compound, symmetry, system, theory, volume [Å³ per atom], experiment
α-LiAlO2, -, +2.4% [1-100] uniaxial strain, DFT (PBE), 8, "unstrained LiAlO2 (P41212): volume 10.43 Å³/atom (345 K, diffraction)"
B2 MgSc, Pm-3m, -0.8% uniaxial strain along [110], PET-MAD-S 1.6 (machine-learned potential), 23, -
TiGeSiO6, P2, -3% biaxial strain in the (001) plane, r2SCAN meta-GGA, 16, -
O5 Ta1 V1, Pm, -, PBE+U, 13, O5 Ta1 V1 (Pnma): volume 16.19 Å³/atom (diffraction)
Mo2 Ru3, P-3m1, P = 10 GPa, SevenNet-0 (machine-learned potential), 14, -
Hf1 O8 Si1 Zr2, C222, -, MACE-MPA-0 (machine-learned potential), 13, -
Si, -, -, DFT-LDA, 20, volume 20.02 Å³/atom (diffraction)
MoB2, P63/mmc, +4.5% biaxial strain in the (11-20) plane, DFT (PBE), 10, unstrained MoB2 (P6/mmm): volume 8.27 Å³/atom (diffraction)
Fe1 Na4 O3, Cc, -, DFT (PBEsol), 15, volume 14.99 Å³/atom (diffraction)
rutile TiO2, P42/mnm, (001) in-plane biaxial strain of +1.5%, r2SCAN meta-GGA, 11, unstrained TiO2 (P42/mnm): volume 10.39 Å³/atom (diffraction)
Bi1 In5 Sb4, Imm2, (001) in-plane biaxial strain of -1.5%, PET-OMat-S (machine-learned potential), 37, -
Al1 B4 P5, R3m, -, PET-MAD-S 1.6 (machine-learned potential), 13, -
Ge1 N2 Zn1, R3m, +2% [0001] uniaxial strain, PET-OMAD-S+D3(BJ) (machine-learned potential), 11, unstrained Ge1 N2 Zn1 (Pna21): volume 11.40 Å³/atom (diffraction)
Al2AsSb, C222, -1.5% uniaxial strain along [100], PET-OMat-S (machine-learned potential), 27, -
CaGaSnH, P3m1, -, DFT-LDA, 19, volume 20.68 Å³/atom (diffraction)
ordered Hg0.5Zn0.5Te, P3m1, -, DFT (PBE), 33, -